Calculated properties

## 2H-SnS2 in P-3m1
LDA results
remark: doubtful: it relaxed to a cell whose proportions differ from the given one's by over 8%
V/N: 22 Å^3/atom

## HfSn3O8 in P-4m2, -0.5% uniaxial strain along [001]
PBEsol results
V/N: 14 Å^3/atom

## tetragonal zircon VBiO4, (001) in-plane biaxial strain of +0.75%
HISS results
calculated minimum vertical band gap: 4.464 eV
E_strained − E_unstrained: 0.984 meV per atom
half-trace of the in-plane stress tensor (compression negative): 1.465 GPa

## Sn2CdSrP4 in I-4, No. 82
r²SCAN results
formation enthalpy: -0.3 eV atom⁻¹

## Ni2CuSn in I4/mmm, +1% biaxial strain in the (001) plane
r²SCAN results
remark: without LO-TO splitting
ω_max(Γ): 243 cm⁻¹

## ordered Cs0.5K0.5HI2 in I422, No. 97
DD-RSH-CAM results
calculated bandgap energy: 6.0 eV

## AlCdIrTi in F-43m, No. 216
PBEsol results
V/N: 16 Å^3/atom

## BiSb3Se4Te2 in Cm, No. 8
rVV10 results
formation enthalpy: -0.2 eV atom⁻¹

## ordered HgS0.8Te0.2 in I-4m2, No. 119
HISS results
calculated minimum vertical band gap: 0.315 eV
hole eff. mass (directional harmonic avg.): 0.112 m_e

## Au2ZnSnSeTe3 in Cm
PBEsol results
V/N: 29 Å^3/atom

## CaFe2As2 in P-3m1
PET-OMat-S (machine-learned potential) results
remark: not the ground state
V/N: 19 Å^3/atom

## Hf2O in P-3m1, No. 164
optB88-vdW results
electronic density of states near the Fermi level (within about 0.2 eV): 0.232 states/eV per atom
mean carrier speed at the Fermi energy: 6.518 10⁵ m/s
directionally averaged bare plasma frequency: 4.218 eV
free-carrier plasma energy in the ab plane: 3.569 eV
unscreened plasma frequency along c: 5.282 eV
orientation-averaged ρλ product: 18.98 10⁻¹⁶ Ω m²

## ZnPdPtSc in I-4m2, No. 119
PBEsol results
V/N: 15 Å^3/atom

## CoC2N2S2 in C2/m, at 1.5 GPa
LDA results
remark: doubtful
V/N: 13 Å^3/atom
observed: CoC2N2S2 (C2/m) at ambient pressure: volume 16.55 Å³/atom (2 K, diffraction)

## Mg2CaP2O8 in P-3, No. 147
r2SCAN+D4 results
electron band mass: 0.51 m_e

## KCu2NbS4 in Ama2
r²SCAN results
formation enthalpy: -1.0 eV atom⁻¹